## Cs2ReN3 (No. 9)
r²SCAN results
volume: 23.9 Å³ per atom

## K3Li2AlGe2S8 (No. 1)
r²SCAN results
bulk modulus: 12 GPa

## Y2Zr2N3 (C2/m)
isotropic Eliashberg theory in r²SCAN results
superconducting temperature by isotropic Eliashberg theory in r2SCAN, with any correction for spin-orbit coupling: 0.4 K

## PH7ClF3 (No. 1)
HSE results
calculated band gap: 6.47 eV

## FeSi-type OsSi
r²SCAN, harmonic results
lowest optical phonon at Γ (negative if imaginary) by r2SCAN: 125 cm⁻¹
highest phonon at Γ without the LO shift by r2SCAN: 478 cm⁻¹
lowest phonon among the waves that double the cell (negative if imaginary) by r2SCAN: 79 cm⁻¹
most imaginary phonon (negative, or 0 if there is none) by r2SCAN: 0 cm⁻¹
top of the phonon spectrum by r2SCAN: 518 cm⁻¹
mean phonon frequency by r2SCAN: 259 cm⁻¹

## SrTb2S4 (Pnma)
r²SCAN+rVV10 results
remark: 4f levels left out
calculated Kane energy of the transition across the least direct gap: 0.00 eV

## MoSe2 (No. 157)
r²SCAN+rVV10 results
energy of formation: -0.58 eV per atom
observed: MoSe2 (P63/mmc): formation enthalpy = -234.2 kJ/mol, or -0.8091 eV/atom (powder, 298.15 K, fluorine-combustion calorimetry)

## MgMo2N3 (P63/mmc)
r²SCAN results
shear modulus: 192 GPa
Young's modulus: 472 GPa

## Fe5O6 (No. 2)
r²SCAN+U results
volume: 10.7 Å³ per atom

## LaNiN (No. 131)
r²SCAN results
bulk modulus: 132 GPa

## ilmenite-type NiTiO3
r²SCAN+U results
remark: without scattering by spins
lattice thermal conductivity along a at 300 K by the Boltzmann equation in r2SCAN+U: 12.01 W/(m K)
lattice thermal conductivity along b at 300 K by the Boltzmann equation in r2SCAN+U: 12.01 W/(m K)
lattice thermal conductivity along c at 300 K by the Boltzmann equation in r2SCAN+U: 12.59 W/(m K)
lattice thermal conductivity in its best direction at 300 K by the Boltzmann equation in r2SCAN+U: 12.59 W/(m K)
mean lattice thermal conductivity with one isotope of each element at 300 K by the Boltzmann equation in r2SCAN+U: 12.32 W/(m K)

## Zn3ZrSb8O17 (No. 1)
r²SCAN+rVV10 with the gap of HSE06, with independent particles results
film's extinction coefficient k at 193 nm: 1.20
film's refractive index n at 193 nm: 2.13

## Ga3Al5O12 (No. 6), temperature: 300
Boltzmann equation in r²SCAN results
mean lattice thermal conductivity at 300 K by the Boltzmann equation in r2SCAN: 21.51 W/(m K)
lattice thermal conductivity in r2SCAN at 300 K in the worst direction: 13.7 W/(m K)
ratio of the best direction's lattice thermal conductivity to the worst's at 300 K by the Boltzmann equation in r2SCAN: 2.33
mean width of the phonons, as a share of their frequency, at 300 K by the Boltzmann equation in r2SCAN: 0.88 %
share of the lattice thermal conductivity that is tunnelling between modes at 300 K by the Boltzmann equation in r2SCAN: 2.20 %

## ScMnFeAl (No. 216)
r²SCAN results
largest atomic moment: 3.73 μB
magnetisation: 0.59 T
size of the spin polarisation at Fermi level: 83 %
lead of parallel spins over the best other order: 6 meV per magnetic atom

## TaMoNiBe3 (R3m)
r²SCAN results
net moment: 0.00 μB per atom

## MgPdCu2AuBi (No. 8)
r²SCAN results
energy of formation: -0.17 eV per atom

## Pr2CuSn4 (No. 62), wavelength: 633, thickness: 10
GGA-PBEsol results
mean absorption of a small sphere in water from 400 to 700 nm: 14.0 μm² per μm³
mean absorption of a small sphere in water from 700 to 1350 nm: 4.6 μm² per μm³
mean ε2 of the transitions between bands from 800 to 2500 nm: 43.6

## Cs8Ag3(0001) (No. 164)
r²SCAN results
surface energy: 0.06 J/m²

## PbVO3 (No. 11)
HSE06, on the structure from r²SCAN+U, of the electrons alone, at long wavelengths results
refractive index: 2.206
birefringence: 0.118

## BaZnPF (No. 129)
HSE results
volume: 20.5 Å³ per atom
observed: volume = 20.42 Å³/atom (293 K, diffraction)

## Cs2LiCu5Se6 (No. 134), wavelength: 555, thickness: 200
PBEsol, from the optical spectrum results
plasma energy of the free electrons: 2.16 eV

## AsTe2 (No. 164)
r²SCAN+rVV10 results
density: 6.30 g/cm³
cohesive energy: 2.67 eV/atom

## CdSnSe3 (C2221)
HSE results
calculated least direct gap: 1.88 eV

## r-BN
r²SCAN, for one domain at 0 K results
size of the longitudinal piezoelectric coefficient d along c: 3.4 pC/N

## Mo2Si (No. 140)
r²SCAN results
density: 8.44 g/cm³
energy above competing phases: 61 meV/atom
cohesive energy: 5.62 eV/atom
states at Fermi level: 0.72 per eV per atom

## ScTiSbO6 (No. 102), temperature: 300, grain: 20
r²SCAN results
lattice thermal conductivity along c at 300 K by the Boltzmann equation in r2SCAN: 12.88 W/(m K)

## ZnGa2SiSb4 (No. 121), carriers: both
PBEsol, with HSE06's band energies results
momentum relaxation time of holes: 210 fs
size of the Seebeck coefficient with 10¹⁸ holes per cm³, by that model: 330 μV/K
acoustic phonons' share of the holes' resistance, to the nearest 5%: 25 %
holes' density-of-states mass on HSE06's bands: 0.30 mₑ

## SrAl2O4 (No. 5)
a photodiode's simulation (drift-diffusion, with HSE06's gap and AMSET on r²SCAN's bands) results
bandwidth-efficiency product: 0.00 GHz
quantum efficiency at 213 nm: 0.00 %

## MgZn2O3 (No. 36)
r²SCAN results
calculated band gap: 2.19 eV
observed: MgZn2O3 (alloy, P63mc): band gap = 3.99 eV (film, optical transmission)

## WRe2N (P-6m2)
GGA-PBEsol results
energy of formation: -0.22 eV per atom

## BaPdF6 (No. 166), wavelength: 193
HSE06 with independent particles results
absorption coefficient at 193 nm on HSE06's bands: 75.82 per μm
electronic permittivity by independent particles on HSE06's bands: 2.91
Abbe number on HSE06's bands: 29.4

## Pt2Al2RhO6H (No. 156)
a learned potential, on a structure that the potential relaxed and DFT didn't results
volume by a learned potential, on a structure that it relaxed and DFT didn't: 9.79 Å³ per atom
formation energy by a learned potential, on a structure that it relaxed and DFT didn't: -1.818 eV per atom
energy above rivals by a learned potential, on a structure that it relaxed and DFT didn't: 56 meV per atom